DFT results

| crystal | symmetry | system | theory | remark | computed band gap [eV] | measured |
|---|---|---|---|---|---|---|
| GaPN2O(0 1 0) slab | Cm, monoclinic | 8.8 Å thin film | PBE0@PBE | - | 5.09 | - |
| MnCoF4(1 0 0) slab | Cmmm, orthorhombic | 6.7 Å thin film | PBEsol | not the ground state | 0.00 | - |
| 3C-silicon carbide(1 1 0) slab | F-43m, cubic | H-terminated 13.9 Å slab | vdW-DF | - | 2.00 | bulk SiC (3C, zincblende, F-43m): band gap = 2.4 eV (298 K) |
| BiSb3Se3Te3 | Cm, monoclinic | two-dimensional structure, 1L | PBE0@PBE | - | 1.56 | - |
| FePt2Ni2 | R-3m | (10-11) surface, 9.1 Å film | PBEsol | - | 0.00 | - |
| SrCa5Nb2O8 | I4/mmm, tetragonal | - | PBE | - | 0.00 | - |
| hafnium orthosilicate | I41md, tetragonal | - | mBJ | - | 5.26 | HfSiO4 (amorphous): band gap = 6.0 eV |
| gallium orthophosphate | C2221, orthorhombic | - | LDA | - | 4.61 | GaPO4 (P3121): band gap = 7.1 eV |
| hafnium dioxide | - | film, in (100) orientation,, thickness ≈ 7 Å, S substituted for the outermost O | optB88-vdW | - | 0.00 | - |
| carbon(1 1 0) slab | Fd-3m, cubic | H-terminated 13.8 Å slab | r2SCAN | - | 2.41 | bulk C (diamond, Fd-3m): band gap = 5.45 eV |
| beta-TaNO | P21/c | (001) surface, 10.1 Å film | HSEsol | - | 2.83 | bulk TaNO (P21/c): band gap = 2.5 eV (approximate value) |
| PdNiInSb | Pmn21, orthorhombic | - | LDA | - | 0.00 | - |
| orthorhombic tin(II) sulfide(0 1 0) slab | Pnma, orthorhombic | 4.0 Å thin film | PBE | - | 1.26 | bulk SnS (Pnma): band gap = 1.08 eV (300 K, optical absorption) |
| alpha-germanium monoselenide | - | two-dimensional structure, 2 monolayers | optB88-vdW | - | 1.04 | GeSe (Pnma): band gap = 1.26 eV (nanostructure, 4 layers, diffuse reflectance) |
| CuAsS | - | (001) film, about 11 Å thick, with Bi for the outermost As | HSE06 | - | 0.00 | - |
| HfZrWN3(0 1 0) slab | Imm2, orthorhombic | 4.5 Å thin film | LDA | - | 0.00 | - |